DFT results

LAK run on KMgP [P4/nmm] finished: density = 2.13 g/cm³, energy above competing phases = -161 meV/atom
PBEsol+DMFT at 600 K run on Cu₂MgO₄ [C2/m], double counting: following, kelvin: 600 finished: magnetic ions' share of the states at the poorer edge of the gap by DMFT, taken as 0 if there is no gap or a wide band sets it = 0.0 %
r2SCAN run on KFeH₃ [P6₃/mmc] finished: volume = 13.1 Å³/atom
rev-vdW-DF2 run on As2O3 [R3m] finished: formation energy = -1.20 eV/atom [expt.: As2O3 (phase not stated): formation enthalpy -657 kJ/mol, or -1.36 eV/atom (298 K)]
r2SCAN run on Tl₃Cr₄F₁₃ [I4/mmm] finished: magnetic moment = 0.00 μB/atom
r²SCAN+D4 run on S2O3Cl3 [P1] finished: density = 2.04 g/cm³
PBEsol ΔSCF, scaled to measurement run on lutetium orthoaluminate (LuAlO₃) [Pnma] finished: energy of Ce³⁺'s lowest 4f-5d absorption = 4.12 eV, energy of Ce³⁺'s 5d-4f emission = 3.62 eV
r²SCAN+rVV10 run on RbSb2O5F [I41md] finished: volume = 15.1 Å³/atom
the RPA on formation and cohesion (on PBEsol's orbitals) run on chalcopyrite copper aluminum sulfide [I-42d] finished: formation energy by the RPA = -1.01 eV per atom, cohesive energy by the RPA = 3.95 eV per atom
r²SCANh run on CaCdO₂ [R-3m] finished: calculated least direct gap = 3.27 eV, density = 5.77 g/cm³ [expt.: Cd0.5Ca0.5O (alloy, Fm-3m): optical gap 2.83 eV]
r2SCAN run on LaRhB [P2₁3] finished: magnetic moment = 0.00 μB/atom
r²SCAN+rVV10 run on LiTaOF4 [C2/m] finished: volume = 12.8 Å³/atom